Computed values

Pt3Ni overlayer on Re/Ru(0001) (−1.8% strain, 190 °C) by RPBE → εd -2.95 eV, lowest second-layer exchange energy -0.06 eV, ΔE for CO adsorption -1.06 eV
ordered Cs0.5Li0.5Br (P4/nmm) by r2SCAN+rVV10 → formation enthalpy -1.90 eV per atom
Cu2HfCl6 (P-3) by rev-vdW-DF2 → atomic volume 22.9 Å3/atom
Bi2Pd2Pt7Te6 (R3m) by a learned potential, which relaxed it where DFT didn't → average atomic volume at the MLIP-relaxed geometry 22.00 Å3/atom, formation energy after relaxation with a machine-learned potential only -0.257 eV per atom, E_hull (ML potential only, no DFT relaxation) 44 meV atom⁻¹
NbC on eleven AlN monolayers on GaN at a strain of −0.2%, with In located in channel plane 2 by GGA-PBEsol (remark: planes in order from the GaN) → areal carrier density 18.9 10¹²/cm², mean barrier height ⟨ΦB⟩ 1.99 eV, minimum buckling height of the nitride planes 0.57 Å, two-dimensional electron gas (2DEG) depth 3.63 Å, energy spacing of the quantised sub-bands 0.848 eV
Na3AlBr6 (R3) by r2SCAN+rVV10 → formation enthalpy -1.55 eV per atom
DyOs2SiC (Cmcm) by r²SCAN → atomic volume 15.1 Å3/atom
rhombohedral WS2 by r2SCAN+D4 → formation enthalpy -0.92 eV per atom; vs measured: WS2 (C7, P63/mmc): formation enthalpy = -259.4 kJ/mol (298.15 K)
CsNi2Se2 (I4/mmm) by GGA-PBE → computed band-gap energy 0.00 eV; vs measured: band gap = 0 eV (metallic, no gap)
MgMnAu5Zn3 (R3m) by r²SCAN (remark: the magnetic order is undecided) → max. atomic moment 4.37 μ_B, saturation magnetization 0.00 T, abs(P(EF)) 0.0 %, energy advantage of parallel spin alignment over the best alternative arrangement -4 meV per magnetic atom
CsIr2Si2 (I4/mmm) by r2SCAN+rVV10 → magnetic moment 0.00 Bohr magnetons per atom
Cs2BeSiO4 (F-43m) by DD-r2SCANH with spin-orbit coupling → computed band-gap energy 8.81 eV